Benchmark for C6HCl4NO2 (P-1)

Volume. Calculations give 15.59 Å³/atom with r2SCAN+rVV10. Experiment gives 16.62 Å³/atom (293 K, diffraction).